First-principles data

With HSE06 hybrid DFT, we obtain for BaSnF6 in R-3 a theoretical min. direct gap of 7.57 eV.

Calculations on orthorhombic Ac2AlP3 in Pnma with r2SCAN meta-GGA yield a formation energy per atom of -1.40 eV/atom.

With r2SCAN meta-GGA, we obtain for orthorhombic CsPt4U2 in Immm a magnetic moment per atom of 0.00 Bohr magnetons per atom.

Calculations on Cs4LiSnWO3F9 in R3m with r2SCAN meta-GGA yield an atomic volume of 18.4 Å^3/atom.

With r2SCAN meta-GGA, we obtain for monoclinic Be2MgTe4Zn in Pc a formation energy per atom of -0.61 eV/atom.

Calculations on NbRhPd2 in I4/mmm with r2SCAN meta-GGA yield a G-modulus of 97 GPa and a Young's modulus of 256 GPa.

Calculations on cubic Lu2O7Si2 in Fd-3m with r2SCAN meta-GGA yield an atomic volume of 9.8 Å^3/atom. In experiments on Lu2O7Si2 (C2/m), the volume is 12.51 Å³/atom (293 K, diffraction).

With r2SCANh, we obtain for monoclinic GeNaSe5Sr5 in Pm a theoretical min. direct gap of 2.29 eV, a theoretical E_g^SOC of 2.23 eV, a D_calc of 4.25 g/cm^3 and a formation energy ΔE_cp relative to the most competing phases of 48 meV per atom.

With r2SCAN meta-GGA, we obtain for the (10-17) surface of MnFe6Co in R-3m a WF of 3.89 eV.

Calculations on Th2ZrN3 in P-3m1 with r2SCAN meta-GGA yield a D_calc of 10.79 g/cm^3, a formation energy ΔE_cp relative to the most competing phases of 67 meV per atom, an atomisation energy per atom of 7.06 eV/atom and an electronic density of states at the Fermi level N(E_F) of 0.38 per eV per atom.

With r2SCAN meta-GGA, we obtain for monoclinic Nb2Ni3Si in P21/m a D_calc of 8.16 g/cm^3, a formation energy ΔE_cp relative to the most competing phases of 71 meV per atom, an atomisation energy per atom of 5.69 eV/atom and an electronic density of states at the Fermi level N(E_F) of 0.79 per eV per atom.

Calculations on a (12-1)-oriented triclinic Ge3O13Ta2Zn2 surface in P-1 with r2SCAN meta-GGA yield a surface energy per unit area of 0.96 J m-2.